Simulation summary

Crystal, Space group, Theory, Result, experiment
Ti2TaW, Imma, DFT-r2SCAN, plasma frequency 4.94 eV; rms Fermi velocity 3.50 ×10⁵ m/s; resistivity times mean free path 7.60 ×10⁻¹⁶ Ω m²; lowest plasma frequency 3.45 eV; highest plasma frequency 5.61 eV; resistivity times mean free path along best axis 5.98 ×10⁻¹⁶ Ω m², -
ZnScAlS4, Imma, DFT-r2SCAN, volume 19 Å³ per atom, -
WMo3Se2S6, P3m1, r²SCAN+rVV10, "electrons per atom (filled shells, W 5d) 4.9; electrons per atom (filled shells, Mo 4d) 5.2; band centre from the valence band top (filled shells, Mo 4d) -3.48 eV; electrons per atom (filled shells, Se 4p) 4.2; band centre from the valence band top (filled shells, Se 4p) -3.38 eV; electrons per atom (filled shells, S 3p) 4.3", -
AgTeS, P1, r²SCAN+rVV10, "electrons per atom (filled shells, S 3p) 4.6; band centre from the valence band top (filled shells, S 3p) -3.62 eV", -
Cs3KTh2Te6, C2/m, r²SCAN+rVV10, calculated least direct gap 1.50 eV; calculated band gap with spin-orbit coupling 1.33 eV, -
AcMn3Ga4O12, Im-3, r²SCAN+U, distance to the next valence band of its spin 0.00 eV, -
SrScMg2In4, R-3m, DFT-r2SCAN, "electrons per atom (filled shells, Sc 3d) 2.0; band centre from the Fermi level (filled shells, Sc 3d) -1.83 eV; electrons per atom (filled shells, In 5s) 1.5; band centre from the Fermi level (filled shells, In 5s) -5.56 eV; electrons per atom (filled shells, In 5p) 2.7; band centre from the Fermi level (filled shells, In 5p) -2.43 eV", -
Y2Zn5Ge, Cmcm, DFT-r2SCAN, elastic constant (C11) 173 GPa; elastic constant (C12) 37.9 GPa; elastic constant (C13) 52.1 GPa; elastic constant (C22) 183 GPa; elastic constant (C23) 37.8 GPa; elastic constant (C33) 180 GPa, -
BiMgGaS4, Imma, DFT-r2SCAN, electron density of states mass 0.25 m_e; effective density of conduction states at 300 K 3.1e+18 per cm³; distance to the next conduction band 0.91 eV; hole mass 0.61 m_e; hole density of states mass 0.77 m_e; effective density of valence states at 300 K 1.7e+19 per cm³, -
ScAu3Zn2, P-3m1, DFT-r2SCAN, field gradient Vzz (Sc) -0.54 ×10²¹ V/m²; field gradient's asymmetry (Sc) 0.00; quadrupole coupling size (Sc) 2.86 MHz; highest NQR line (Sc) 0.613 MHz, -
C5H7CdCl2NO2, P212121, r²SCAN+rVV10, volume 12 Å³ per atom, "volume 12.53 Å³/atom (268 K, diffraction)"
Rh2TiGe, I4/mmm, DFT-r2SCAN, field gradient Vzz (Rh) -1.51 ×10²¹ V/m²; field gradient's asymmetry (Rh) 0.00; field gradient Vzz (Ti) -1.86 ×10²¹ V/m²; field gradient's asymmetry (Ti) 0.00; quadrupole coupling size (Ti) 11.1 MHz; highest NQR line (Ti) 2.38 MHz, -